PBE+D3(BJ) run on boron monophosphide in R-3m, No. 166 finished: atomic volume = 11.5 Å^3/atom; vs observed: BP (F-43m): volume 11.68 Å³/atom (diffraction)
PBE run on SnBiSbTe4, two-dimensional crystal, +1.5% biaxial strain in its plane finished: ⟨d_NN⟩ = 3.119 angstrom, distance between the outermost atomic planes = 11.06 angstrom, d_min(Bi–first shell) = 3.088 angstrom, maximum first-shell bond length around bismuth = 3.307 angstrom
PBE run on BaSrHf2O6 in Imm2, No. 44, on the lattice of BaSrTi2O6 finished: ⟨d_NN⟩ = 2.122 angstrom, average of the 6 shortest interatomic distances from the Hf site = 2.033 angstrom
PBE run on TaSi2C3 in P3m1, +0.5% biaxial strain in the (11-20) plane finished: atomic volume = 11.9 Å^3/atom
PBE+D3(BJ) run on W2MoReS8 in P-6m2, No. 187 finished: density of states within about 0.4 eV of the Fermi energy = 0.253 states/eV per atom
LDA run on BaSrHfTiO6 in Pmm2, No. 25, -4.5% biaxial strain in the (001) plane finished: atomic volume = 12.5 Å^3/atom
SevenNet-l3i5 (machine-learned potential) run on YbMg2SbBi in P3m1, -2.25% uniaxial strain along [0001] finished: atomic volume = 29.4 Å^3/atom
PET-OMAD-S (machine-learned potential) run on CaZn3S4 in P3m1, No. 156 finished: atomic volume = 21.5 Å^3/atom
rSCAN run on MoSn2S2Se4 in P-3m1, No. 164, at 3 GPa (remark: doubtful) finished: density of states within about 0.2 eV of the Fermi energy = 0.179 states/eV per atom
PBEsol run on Hf4AuAgAl6 in C2/m, No. 12, +2% biaxial strain in the (001) plane (remark: doubtful) finished: E_strain = 11.42 meV atom⁻¹
PET-MAD-S 1.6 (machine-learned potential) run on Hg3S2Se in P3m1, No. 156, at 3 GPa finished: atomic volume = 25.9 Å^3/atom
r2SCAN run on Ru2CoPtAl4 in P4/mmm finished: lattice parameter a = 2.986 angstrom, cell length c = 11.69 angstrom, density ρ = 8.983 g cm⁻³, ⟨d_NN⟩ = 2.542 angstrom
SevenNet-0 (machine-learned potential) run on Ge3Si5 in Amm2, No. 38, +2% biaxial strain in the (100) plane, other dimensions held finished: E_strain = 8.928 meV atom⁻¹, average in-plane stress (tensile positive) = 3.172 GPa
HSEsol run on Sr2CrN3 in P-1, at 12 GPa finished: theoretical E_g = 1.78 eV
PBEsol run on Al2PSb in R3m, No. 160, -0.5% biaxial strain in the (10-10) plane finished: atomic volume = 24.5 Å^3/atom
r2SCAN run on silver gallate in P3m1, No. 156 (remark: doubtful: it includes the strain energy of another functional's geometry) finished: formation energy = -1.09 eV/atom
revTPSS run on Ba2AlTaO6 in P4/mmm finished: atomic volume = 12.9 Å^3/atom
LDA run on RuIr3Ni2Si3 in P3m1 finished: density of states within about 0.2 eV of the Fermi energy = 0.686 states/eV per atom
PW91 run on ScTeI, sheet finished: theoretical smallest valence-to-conduction band gap at the same k-point = 1.783 eV
TPSS run on Ru2PAs in Pmc21 finished: density of states within about 0.2 eV of the Fermi energy = 0.531 states/eV per atom
mBJ run on ScAlN2 in P3m1, on the lattice of InAlN2 finished: theoretical E_g = 3.85 eV
PBEsol run on TiMoCr2C2 in P4mm, No. 99 finished: density ρ = 7.073 g cm⁻³, ⟨d_NN⟩ = 1.972 angstrom, lattice parameter a = 3.021 angstrom, cell length c = 6.994 angstrom, average of the 5 shortest interatomic distances from the Mo site = 2.128 angstrom
PBE run on Pb2ZnS2Te in I4mm, No. 107 finished: atomic volume = 29.1 Å^3/atom
PET-MAD-S 1.6+D3(BJ) (machine-learned potential) run on TiSnS4 in P-3m1 finished: lowest zone-center optical phonon frequency (negative if imaginary) = 32.56 cm^-1